When CO2 (P42/mnm) is calculated with rVV10 (remark: doubtful: two programs disagree under rVV10), the V/N is 14.0 Å³ per atom. Experimentally, CO2 (Pa-3) has a volume of 14.82 Å³/atom (150 K, diffraction).
We ran r²SCAN on PbZrO3 (Amm2) (+3% shear strain between [100] and [010]) and found that its calculated min. direct gap is 3.340 eV.
We ran MACE-MPA-0 (machine-learned potential) on N2VZr (P3m1) (-1% biaxial strain in the (0001) plane) and found that its V/N is 10.4 Å³ per atom.
When Al6IrRhTa4 (P-3m1) is calculated with r²SCAN, the formation energy per atom is -0.65 eV per atom.
When AgCrPd2 (P4/mmm) is calculated with r²SCAN, the compression modulus is 140 GPa.
We ran HSE06 on GeMnSe4 (C2/m) (remark: doubtful: it includes the strain energy of another functional's geometry) and found that its formation energy per atom is -0.32 eV per atom.
We ran PET-OMat-S (machine-learned potential) on Au2CoCuSn2 (C2/m) and found that its V/N is 18.2 Å³ per atom.
When Nb5CoSi2 (P-4m2) is calculated with PBEsol, the formation energy per atom is -0.39 eV per atom.